Computed values

With PBEsol+SOC, we obtain for NpSi (P21/m) (+3% biaxial strain in the (100) plane) a net moment of 0.00 μB/atom.

With PBEsol, we obtain for ZrNi6Zn (No. 187) a net moment of 0.02 μB/atom.

With r²SCAN, we obtain for CuCo5 (No. 65) a net moment of 1.51 μB/atom.

With WC, we obtain for hcp Ni (uniaxial ε_[0001] = +3%, ε_⊥ = 0) a net moment of 0.62 μB/atom. Experiment gives unstrained Ni (Fm-3m) a saturation moment per atom of 0.6 μB (bulk value).

Calculations on CrPt3 (No. 194) (udud magnetic order) with OFR2 yield a net moment of 0.00 μB/atom. When CrPt3 (Cu3Au type, Pm-3m) is measured, the saturation moment per atom is 0.545 μB (0 K, ordered state).

Calculations on IrNi4 (No. 71) with r²SCAN yield a net moment of 0.70 μB/atom.

Calculations on Fe3Pd3Mn2 (No. 47) (biaxially strained by -1.6% in the (001) plane) with r²SCAN (remark: not the ground state) yield a net moment of 2.27 μB/atom.

Calculations on MoRu4Co3 (No. 35) with PBEsol yield a net moment of 0.18 μB/atom.

With HSE06, we obtain for Ba2PdNiSb2 (P-6m2) (+2.4% biaxial strain in the (0001) plane) (remark: doubtful: the cells may be in different spin or electronic states, so their differences needn't come from the stated change) a net moment of 0.16 μB/atom.

Calculations on HfTa2CrC3 (No. 160) with r²SCAN yield a net moment of 0.28 μB/atom.

With PBEsol, we obtain for B1 UAs a net moment of 1.10 μB/atom.

With r²SCAN, we obtain for CrPt5 (No. 6) (-1.2% uniaxial deformation along [010]) a net moment of 0.00 μB/atom.

Calculations on Mg2FePtO6 (R-3) with r²SCAN yield a net moment of 0.40 μB/atom.

With PBEsol, we obtain for GdHgGa (No. 194) (+2% uniaxial deformation along [1-100]) a net moment of 2.47 μB/atom.

With HISS, we obtain for TiMoFe2As4 (Pm) (on the lattice of CrMoFe2As4) a net moment of 0.75 μB/atom.

Calculations on MnRuBr6 (C2/m) (-0.8% biaxial strain in the (010) plane) with rev-vdW-DF2 yield a net moment of 0.69 μB/atom.

With r²SCAN+rVV10, we obtain for MnTaSe3 (No. 11) (under 1 GPa pressure) a net moment of 0.00 μB/atom.

With MS-PBEl, we obtain for RuCo2GeSi2 (No. 38) a net moment of 0.31 μB/atom.

With rVV10, we obtain for C16H24Cl4CuN2 (No. 5) a net moment of 0.02 μB/atom.

With BLYP, we obtain for FeCo2Ni (I4/mmm) a net moment of 1.68 μB/atom.

Calculations on Fe3Pt2 (No. 164) with LDA yield a net moment of 1.95 μB/atom.

With LAK, we obtain for V5Ru4Pt (P4/mmm) a net moment of 0.61 μB/atom.

Calculations on Sr2RuAlO6 (Fm-3m) (+2% biaxial strain in the (001) plane) with HSE06 (remark: not the ground state) yield a net moment of 0.30 μB/atom.

With r²SCAN, we obtain for C15 PuNi2 a net moment of 1.71 μB/atom.

Calculations on CaOsFeO6 (P-31m) (on the lattice of BaOsFeO6) with PBEsol (remark: doubtful) yield a net moment of 0.28 μB/atom.

Calculations on cubic perovskite TlNiF3 (+2% biaxial (110) strain at constant perpendicular cell length) with HSE06 yield a net moment of 0.00 μB/atom. In the lab, unstrained TlNiF3 (6H, P63/mmc) shows a saturation moment per atom of 0.084 μB (77 K).

With PBEsol, we obtain for Y2MnS4 (No. 227) (+1% uniaxial deformation along [001]) a net moment of 0.71 μB/atom.

Calculations on rutile VO2 (No. 136) with PBEsol yield a net moment of 0.33 μB/atom.

Calculations on K6Fe2O5 (No. 8) (-0.8% uniaxial deformation along [001]) with HSE06 yield a net moment of 0.00 μB/atom.

With r²SCAN, we obtain for MnCo3 (R-3m) a net moment of 2.24 μB/atom. Experiment gives Co0.75Mn0.25 (alloy, Fm-3m) a saturation moment per atom of 0.5 μB (magnetisation).

With DSH, we obtain for VCdBr4 (No. 12) (magnetic ordering: UUD) a net moment of 0.17 μB/atom.

Calculations on TaMoCo4Al2 (No. 123) (+1.5% biaxial (001) strain at constant perpendicular cell length) with r²SCAN yield a net moment of 0.62 μB/atom.